Calculated properties

* FePTe$_3$, point defect $\mathrm{V_{P}}^{0}$ in a sheet, supercell of 30 atoms: DFT-r2SCAN (remark: doubtful: the moment doesn't fit the electron count, so bands are partly filled on this k-mesh) theoretical HOMO-LUMO gap 0.000 eV
* Li8Cd4SnPd3 in Pm-3m: MACE-MPA-0 (machine-learned potential) volume per atom 16.4 A^3/atom
* Sn3Si3Ge10 in Imm2, neutral H interstitial, 32-atom cell, from the pure elements: optB88-vdW (remark: doubtful: it includes the strain energy of another functional's geometry) defect formation enthalpy ΔH$_f$ 1.12 eV
* cassiterite (SnO$_2$), (001) facet, 9.7-Å-thick slab: DFT-PBE ionization potential (IP) 6.55 eV; vs observed: SnO2 (P42/mnm): ionisation energy 7.9 eV
* PdNiGe in P4/nmm, #129: DFT-PBEsol lattice parameter a 3.583 Å, lattice constant c 6.209 Å; vs observed: a = 3.595, c = 6.272 Å (PbFCl type, X-ray diffraction)
* MgO in Fm-3m, Bi substituting for Mg, 3.7% Bi: DFT-PBEsol theoretical largest eigenvalue gap in the neighborhood of the Fermi level 3.494 eV, theoretical HOMO-LUMO gap 0.000 eV; vs observed: undoped MgO (rock salt, Fm-3m): band gap 7.7 eV
* rock-salt AlAs in Fm-3m, (001) surface, 15.9 Å film: PET-OMAD-S (machine-learned potential) surface formation energy 0.45 J m⁻²
* SnGe2SeTe2 in P3m1: DFT-PBEsol volume per atom 26.2 A^3/atom
* damiaoite (PtIn$_2$): PET-OMAD-S (machine-learned potential) volume per atom 21.6 A^3/atom; vs observed: volume 21.48 Å³/atom (diffraction)
* ilmenite-type ZnTiO$_3$ in R$\bar{3}$, #148, (10$\bar{1}$1) facet, 8.4-Å-thick slab: DFT-r2SCAN (remark: doubtful: it includes the strain energy of another functional's geometry) surface formation energy 1.31 J m⁻²
* GaAl$_2$Sb$_3$ in Imm2, #44, (010) facet, 13.0-Å-thick slab: DFT-r2SCAN theoretical VBM–CBM gap 0.81 eV
* InCl, (001) film, about 9 Å thick, with Au for the outermost In: DFT-PBEsol average nearest-neighbour interatomic distance 2.417 Å, geometric thickness (center to center of the outermost atoms) 6.121 Å, nearest-neighbour distance from a substitution site to the rest of the slab 2.378 Å
* ordered Sc$_{0.5}$Al$_{0.5}$N in P4/mmm, #123, (110) facet, 4.3-Å-thick slab: rev-vdW-DF2 ionization potential (IP) 3.79 eV
* Sc$_2$Ni$_2$Sn in P4/mbm, #127, (100) facet, 10.5-Å-thick slab: DFT (LDA) (remark: doubtful: it includes the strain energy of another functional's geometry) surface formation energy 1.71 J m⁻²
* Cs$_2$AgSbCl$_6$ in I4/mmm, #139, point defect $\mathrm{Te_{Cl}}$, 1 out of 18: DFT-PBEsol substitution energy 2.63 eV
* omega-WB$_2$, point defect $\mathrm{C_{B}}$ (site 2 of 3), 1 out of 32: DFT-PBE substitution energy 2.94 eV
* Ga$_2$AlNAs$_2$ in Imm2, #44, (100) facet, 7.4-Å-thick slab: MS2 work function φ 4.87 eV
* CrB-type CaSi in Cmcm, #63, (001) facet, 3.9-Å-thick slab: DFT-PBE work function φ 2.43 eV
* ZrO2 in P42/nmc: HSEsol theoretical VBM–CBM gap 5.70 eV; vs observed: band gap 5.8 eV (tetragonal)
* Sr$_2$Pb$_2$Bi$_2$AsCl$_3$ in Cm, #8: DFT-PBE (remark: doubtful: the gap is so narrow that the bands may be inverted) directionally averaged hole effective mass (harmonic mean) 0.824 m_e
* TaGe$_2$ in P6$_2$22, #180: DFT-PBE elastic constant C$_{33}$ 388.3 GPa, elastic constant C$_{44}$ 98.18 GPa
* A-La$_2$O$_3$, (0001) facet, 18.5-Å-thick slab: DFT (LDA) (remark: doubtful: it includes the strain energy of another functional's geometry) surface formation energy 1.00 J m⁻²
* TaNbW2C4 in P3m1, Bi substituting for Nb, 1 in 4: DFT-PBEsol DOS within ~0.4 eV of E$_F$ 0.362 states/eV per atom
* BN in P-6m2, Ge substituting for B (site 1 of 2), 1 in 18: DFT (LDA) theoretical largest eigenvalue gap in the neighborhood of the Fermi level 2.138 eV, theoretical HOMO-LUMO gap 0.401 eV; vs observed: undoped BN (P-6m2): optical gap 6.04 eV (deep-UV cryogenic micro-photoluminescence of the exciton)
* MoPt$_2$ in Immm, #71: PET-MAD-S 1.6 (machine-learned potential) volume per atom 15.1 A^3/atom; vs observed: volume 14.77 Å³/atom (diffraction)
* AuAg in P$\bar{6}$m2, #187: DFT-PBE (remark: doubtful) DOS within ~0.2 eV of E$_F$ 0.289 states/eV per atom
* LiSbTiSnO$_6$ in R3, #146: DFT-PBE volume per atom 12.2 A^3/atom
* K$_4$ZnAsP in R3m, #160: DFT-PBEsol volume per atom 34.5 A^3/atom
* θ-Al$_2$O$_3$ in C2/m, #12, (100) facet, 11.6-Å-thick slab: HSE06@PBE theoretical VBM–CBM gap 6.10 eV; vs observed: bulk Al2O3 (θ, C2/m): band gap 7.4 eV
* Tl$_3$Br$_2$I in P$\bar{6}$m2, #187, point defect $\mathrm{V_{Tl}}^{0}$ (next to 3 Br and 3 I), 24-atom supercell, referenced to the pure elements: RPBE defect formation enthalpy ΔH$_f$ 2.17 eV
* ordered BiSb$_{0.25}$As$_{0.75}$ in R3m, #160: DFT-PBEsol crystallographic density D$_x$ 8.537 g/cm^3, average nearest-neighbour interatomic distance 2.852 Å, lattice parameter a 8.492 Å, lattice constant c 11.05 Å, mean Sb–neighbor distance (6 nearest neighbors) 3.082 Å, mean As–neighbor distance (6 nearest neighbors) 3.079 Å
* ZrSn2GeO8 in I-4: DFT-PBEsol formation enthalpy -2.12 eV atom⁻¹